{"compound": "MgB4", "space_group": "Pnma", "method": "r2SCAN with the gap of HSE06, with independent particles", "film's extinction coefficient k at 365 nm": 0.82, "film's refractive index n at 365 nm": 3.58}
{"compound": "Mo6FeNi3N2", "space_group": "P21", "method": "r2SCAN", "volume [Å³ per atom]": 12.2}
{"compound": "Ca6YMn(BO3)6", "space_group": "P-1", "method": "r2SCAN+U", "volume [Å³ per atom]": 11.5}
{"compound": "K2AgIrBr6", "space_group": "P-3m1", "method": "r2SCAN+rVV10 with independent particles and HSE06's gap, at long wavelengths", "long-wave birefringence by independent particles": 0.023, "long-wave refractive index by independent particles": 1.93}
{"compound": "Ta3Zn3N", "space_group": "Fd-3m", "method": "r2SCAN", "computed band gap [eV]": 0.00}
{"compound": "Fe6CoGe", "space_group": "P4/mmm", "method": "r2SCAN, from the optical spectrum", "plasma energy of the free electrons [eV]": 5.39}
{"compound": "Fe5Co2", "space_group": "R-3m", "method": "r2SCAN, for the best-conducting or the mean polarisation", "remark": "above a zero of ε1 at 2.27 eV that is too damped to count", "energy of the lowest plasmon for the best-conducting or the mean polarisation [eV]": 6.99}
{"compound": "Sc7BCl12", "space_group": "R3", "system": "(11-20) surface", "method": "r2SCAN", "surface energy [J/m²]": 0.20}
{"compound": "KGaTe2", "space_group": "I-42d", "method": "HSE06", "computed band gap [eV]": 2.20}
{"compound": "Pt2Sc2O7", "space_group": "Fd-3m", "method": "HSE06", "computed band gap [eV]": 3.56}
{"compound": "Pd6SnBi2", "space_group": "I4mm", "method": "the RPA on formation and cohesion (on r2SCAN's orbitals)", "cohesive energy by the RPA [eV per atom]": 3.72}
{"compound": "scheelite-type BaWO4", "system": "gap: own, wavelength: 2000, height: 400", "method": "MPB, on r2SCAN", "least pitch of two waveguides at 2000 nm [nm]": 3272}
{"compound": "Pd2Ge (101) surface", "space_group": "I4/mmm", "method": "r2SCAN", "work function [eV]": 4.44}
{"compound": "ScNi8P2", "space_group": "C2/m", "method": "r2SCAN", "plasma energy in r2SCAN [eV]": 3.40, "resistivity at 300 K of a square wire 8 nm wide in r2SCAN [μΩ cm]": 33.6, "phonon-limited resistivity at 77 K by Ziman's formula in r2SCAN [μΩ cm]": 2.81, "Drude lifetime of the electrons at 300 K in r2SCAN [fs]": 20.3, "rise of the phonon-limited resistivity with temperature at 300 K [% per K]": 0.378, "ratio of the highest to the lowest resistivity by direction in r2SCAN": 1.77}
{"compound": "BaPd3Ge", "space_group": "Imma", "method": "r2SCAN with the coupling to phonons", "Sommerfeld coefficient γ in r2SCAN, with any correction for spin-orbit coupling [mJ/(mol K²)]": 7.42}
{"compound": "Sc6As5S", "space_group": "C2/m", "method": "r2SCAN", "bulk modulus [GPa]": 94}
{"compound": "AgIn3P2Te2 (001) surface", "space_group": "P-4m2", "method": "r2SCAN+rVV10", "surface energy [J/m²]": 0.34}
{"compound": "ZrTa5C5", "space_group": "C2/m", "method": "PBEsol", "bulk modulus [GPa]": 290}
{"compound": "Sc5Sb4Te (010) surface", "space_group": "Immm", "method": "r2SCAN+rVV10", "work function [eV]": 3.93}
{"compound": "chalcopyrite TlCuS2", "method": "r2SCAN", "volume [Å³ per atom]": 22.3, "measured": "volume = 21.87 Å³/atom (diffraction)"}
{"compound": "Ti4InAlN2", "space_group": "Pmma", "method": "r2SCAN", "magnetic moment [μB per atom]": 0.00}
{"compound": "Mn5B6 (131) surface", "space_group": "Cmmm", "method": "r2SCAN", "work function [eV]": 4.82}
{"compound": "Ca2VN3 (010) surface", "space_group": "C2/c", "method": "r2SCAN", "surface energy [J/m²]": 0.93}
{"compound": "La4GeTe3 (001) surface", "space_group": "I4/mmm", "method": "r2SCAN", "surface energy [J/m²]": 0.53}
{"compound": "SrGa4Se7", "space_group": "Pc", "system": "temperature: 900, bands: hse06, carriers: holes, doping: 19", "method": "AMSET without the carriers' screening of phonons (r2SCAN's bands fitted to HSE06's, with spin-orbit coupling)", "Seebeck coefficient with 10¹⁹ holes per cm³ at 900 K by AMSET [μV/K]": 532, "peak power factor with holes at 900 K by AMSET [μW/(cm K²)]": 1.7, "peak power factor with holes at 900 K by AMSET along the best axis [μW/(cm K²)]": 3.9, "ratio of the best axis's peak power factor with holes at 900 K by AMSET to the worst axis's at that doping": 8.6, "peak figure of merit with holes at 900 K for an assumed lattice": 0.15}
{"compound": "CsEr6CI12", "space_group": "R-3", "method": "Boltzmann equation in r2SCAN", "share of the lattice thermal conductivity that is tunnelling between modes in r2SCAN at 300 K [%]": 19.77, "mean width of the phonons, as a share of their frequency, in r2SCAN at 300 K [%]": 4.7}
{"compound": "MnFeGa", "space_group": "P3m1", "method": "r2SCAN", "bulk modulus [GPa]": 139}
{"compound": "Bi2Sn2Te5", "space_group": "P-3m1", "method": "r2SCAN+rVV10", "bulk modulus [GPa]": 34}
{"compound": "CuAsO4", "space_group": "Cmcm", "method": "r2SCAN", "magnetic moment [μB per atom]": 0.00}
{"compound": "Ca2BN", "space_group": "C2/m", "method": "Boltzmann equation in the hybrid HSE06+D3", "share of the lattice thermal conductivity that is tunnelling between modes at 300 K by the Boltzmann equation in HSE06 [%]": 0.95, "mean width of the phonons, as a share of their frequency, at 300 K by the Boltzmann equation in HSE06 [%]": 1.14}
{"compound": "Nb3C2", "space_group": "C2/m", "method": "r2SCAN+rVV10", "volume [Å³ per atom]": 13.1}
{"compound": "MgTeO4", "space_group": "P21/c", "system": "temperature: 300", "method": "Boltzmann equation in r2SCAN", "mean lattice thermal conductivity in r2SCAN at 300 K [W/(m K)]": 18.7, "lattice thermal conductivity in its worst direction at 300 K by the Boltzmann equation in r2SCAN [W/(m K)]": 13.63, "ratio of the best direction's lattice thermal conductivity to the worst's at 300 K by the Boltzmann equation in r2SCAN": 1.85, "mean width of the phonons, as a share of their frequency, at 300 K by the Boltzmann equation in r2SCAN [%]": 0.90, "share of the lattice thermal conductivity that is tunnelling between modes at 300 K by the Boltzmann equation in r2SCAN [%]": 1.00}